{"compound": "cubic platinum digermanide", "space_group": "Fm-3m, cubic", "method": "MACE-MPA-0 (machine-learned potential)", "atomic volume [Å³ per atom]": 18.6, "observed": "PtGe2 (Pnnm): volume 17.39 Å³/atom (diffraction)"}
{"compound": "monoclinic Co2PdNi3", "space_group": "C2/m, monoclinic", "method": "r²SCAN", "atomic volume [Å³ per atom]": 11.4}
{"compound": "tetragonal NaAgGaBO4", "space_group": "I-4, tetragonal", "method": "PBEsol", "atomic volume [Å³ per atom]": 10.9}
{"compound": "tetragonal germanium ditelluride", "space_group": "I-42d, tetragonal", "method": "PBEsol", "atomic volume [Å³ per atom]": 31.7}
{"compound": "alpha-hafnium metal", "method": "LDA", "atomic volume [Å³ per atom]": 20.9, "observed": "volume 22.38 Å³/atom (diffraction)"}
{"compound": "orthorhombic sodium iodate", "space_group": "Pnma, orthorhombic", "method": "PBEsol", "atomic volume [Å³ per atom]": 14.5, "observed": "volume 14.94 Å³/atom (diffraction)"}
{"compound": "rhombohedral Nb3V3IrAu", "space_group": "R3, rhombohedral", "method": "SOGGA", "atomic volume [Å³ per atom]": 15.2}
{"compound": "monoclinic Sn2PtSe6", "space_group": "C2/m, monoclinic", "method": "rev-vdW-DF2", "atomic volume [Å³ per atom]": 24.3}
{"compound": "monoclinic Sr5Si4", "space_group": "C2/m, monoclinic", "method": "PBEsol", "atomic volume [Å³ per atom]": 28.4}
{"compound": "CaAg2GeSi", "space_group": "I4mm", "method": "SevenNet-l3i5 (machine-learned potential)", "atomic volume [Å³ per atom]": 20.2}
{"compound": "monoclinic HgAl2Ga2Sb4Te", "space_group": "Pm, monoclinic", "method": "PBEsol", "atomic volume [Å³ per atom]": 29.9}
{"compound": "monoclinic Zr4Se3S", "space_group": "C2, monoclinic", "method": "PBEsol", "atomic volume [Å³ per atom]": 18.9}